We ran LDA on a 2D slab of rhombohedral carbon (R$\bar{3}$m, No. 166) (4 layers) (remark: doubtful) and found that its workfunction is 4.5 eV. Measurements on C (graphene monolayer, P63/mmc) find a work function of 4.4 eV (monolayer, UPS).
When monoclinic RuNiGe$_{2}$ (001) (P2$_{1}$/m, No. 11) (12.6 Å film) is calculated with PBE, the workfunction is 4.5 eV.
When a film, in (001) orientation, of nickel germanide (about 9 Å thick, with Al for the outermost Ge) is calculated with PBEsol, the workfunction is 4.1 eV.
We ran r2SCAN on the (100) surface of Ti2SiGe (C2/m) (8.7 Å film) and found that its workfunction is 3.7 eV.